Simulation summary

Q: What does HSE06 hybrid DFT give for hexagonal F₅P (P6₃/mmc)?
A: The calculated E_gap is 9.78 eV.

Experiment gives GeMgO3 (Pbca) an optical gap of 5.68 eV (polycrystal, 295 K, diffuse reflectance).
Task: estimate the HSE06 hybrid DFT result for ilmenite-type GeMgO₃ (R-3).
Answer: calculated E_gap 5.94 eV

Q: What does HSE06 hybrid DFT give for CaZn2O3 (Immm)?
A: The calculated E_gap is 3.00 eV.

Task: estimate the r2SCAN+U result for TmFeO3 (Pnma) (remark: 4f levels left out).
Answer: calculated E_gap 2.71 eV